DFT results

| formula | space group | case | method | remark | result | experiment |
|---|---|---|---|---|---|---|
| SbVSe4 | P2/m | 2D sheet, 2L | PBE+D3(BJ) | doubtful | spin polarisation near the Fermi level 37.78 % | - |
| Ag4SrBaO4 | I-4m2 | - | DFT (PBE) | doubtful: it includes the strain energy of another functional's geometry | energy of mixing from BaAg2O2 and SrAg2O2 in the I41/amd structure 4.635 meV/atom | - |
| AuGaSeTe | R3m | (11-20) surface, 8.6 Å film | rVV10 | - | theoretical band gap 0.81 eV | - |
| InScY2N4 | Cm | barium-for-yttrium substitution (site 2 of 2), 12.5% Ba substitution | DFT (r2SCAN) | - | net spin moment of the cell 0.930 μB; largest spin moment on one atom 0.255 μB | - |
| Al2FeMo3 | P4mm | - | DFT (PBEsol) | - | lattice constant a 3.092 Å; lattice constant c 8.902 Å; density 7.758 g/cm³; mean distance to the nearest neighbour 2.593 Å; mean distance from Fe to its 14 nearest neighbours 2.779 Å | - |
| B2 AlRu | Pm-3m | - | DFT (PBEsol) | - | Poisson's ratio (Hill average) 0.278; longitudinal speed of sound in a polycrystal 6.796 km/s; transverse speed of sound in a polycrystal 3.766 km/s; elastic Debye temperature 528.7 K | Poisson's ratio 0.28 (polycrystal, experimental column of Table 8) |
| TiGe2O6 | C2 | (001) surface, film 5.8 angstroms in thickness | hybrid DFT (HSE06) | - | electron affinity 4.09 eV | - |
| Pd | - | film with its surfaces parallel to the (111) planes, ca. 11 Å thick, outermost palladium exchanged for gold | DFT (LDA) | - | work function 5.61 eV | - |